Crystal  Symmetry  Method  Remark  Result  measured
monoclinic C8H8CuN2O6  P21/c  r²SCAN+rVV10  -  gap slope with pressure -43.4 meV/GPa; computed gap slope with log volume 0.63 eV; computed least direct gap slope with log volume 0.63 eV; hydrostatic bulk modulus 14.6 GPa  -
monoclinic SiCl4 (silicon tetrachloride)  P21/c  r²SCAN+rVV10  -  gap slope with pressure 10.7 meV/GPa; computed gap slope with log volume -0.08 eV; computed least direct gap slope with log volume -0.20 eV; hydrostatic bulk modulus 7.8 GPa  -
tetragonal MgSe (magnesium selenide)  P42/mnm  r²SCAN+rVV10  -  gap slope with pressure 75.5 meV/GPa; computed gap slope with log volume -3.34 eV; computed least direct gap slope with log volume -3.34 eV; hydrostatic bulk modulus 44.3 GPa  MgSe (Fm-3m): bulk modulus = 62.8 GPa (powder, energy-dispersive X-ray diffraction under pressure)
LiSmO2  P21/c  r2SCAN meta-GGA  4f levels left out  gap slope with pressure -12.0 meV/GPa; computed gap slope with log volume 1.39 eV; computed least direct gap slope with log volume 1.84 eV; hydrostatic bulk modulus 115 GPa  -
orthorhombic Mg2ZnSe2S  Cmc21  r2SCAN meta-GGA  -  gap slope with pressure 80.5 meV/GPa; computed gap slope with log volume -4.64 eV; computed least direct gap slope with log volume -4.64 eV; hydrostatic bulk modulus 57.6 GPa  -
trigonal InGaTeSe  P3m1  r²SCAN+rVV10  -  gap slope with pressure -138 meV/GPa; computed gap slope with log volume 3.16 eV; computed least direct gap slope with log volume 3.15 eV; hydrostatic bulk modulus 23.0 GPa  -
orthorhombic SrZnZr2N4  Cmcm  r2SCAN meta-GGA  -  gap slope with pressure -13.8 meV/GPa; computed gap slope with log volume 2.29 eV; computed least direct gap slope with log volume 2.24 eV; hydrostatic bulk modulus 166 GPa  -
monoclinic SnIr2S5  P2/m  r²SCAN+rVV10  -  gap slope with pressure -34.5 meV/GPa; computed gap slope with log volume 1.37 eV; computed least direct gap slope with log volume 1.75 eV; hydrostatic bulk modulus 39.6 GPa  -
C6H17GeN3S3  P-1  r²SCAN+rVV10  -  gap slope with pressure -49.7 meV/GPa; computed gap slope with log volume 0.70 eV; computed least direct gap slope with log volume 1.09 eV; hydrostatic bulk modulus 14.1 GPa  -
orthorhombic Ag2SnGeSe4  Pmn21  r²SCAN+rVV10  -  gap slope with pressure -0.2 meV/GPa; computed gap slope with log volume 0.01 eV; computed least direct gap slope with log volume -0.09 eV; hydrostatic bulk modulus 38.5 GPa  -
triclinic CoTa2F12  P-1  r²SCAN+U+rVV10  -  gap slope with pressure -14.8 meV/GPa; computed gap slope with log volume 0.36 eV; computed least direct gap slope with log volume 0.30 eV; log moment slope with log volume 0.00; hydrostatic bulk modulus 24.2 GPa  -
PtIn8O8  Fm-3m  r2SCAN meta-GGA  -  gap slope with pressure 31.2 meV/GPa; computed gap slope with log volume -4.13 eV; computed least direct gap slope with log volume -4.20 eV; hydrostatic bulk modulus 132 GPa  -
BaYAgSe3  Cmcm  r²SCAN+rVV10  -  gap slope with pressure -31.2 meV/GPa; computed gap slope with log volume 1.57 eV; computed least direct gap slope with log volume 0.48 eV; hydrostatic bulk modulus 50.4 GPa  -
trigonal ZnMnSnF6  P-31c  r²SCAN+U  -  gap slope with pressure -41.0 meV/GPa; computed gap slope with log volume 2.77 eV; log moment slope with log volume 0.00; hydrostatic bulk modulus 67.6 GPa  -
MgAgAs-type hafnium nickel tin  -  r2SCAN meta-GGA  -  gap slope with pressure 5.3 meV/GPa; computed gap slope with log volume -0.74 eV; computed least direct gap slope with log volume 0.21 eV; hydrostatic bulk modulus 138 GPa  -
monoclinic SrS3O9  P21  r2SCAN meta-GGA  -  gap slope with pressure 71.8 meV/GPa; computed gap slope with log volume -1.92 eV; computed least direct gap slope with log volume -2.10 eV; hydrostatic bulk modulus 26.8 GPa  -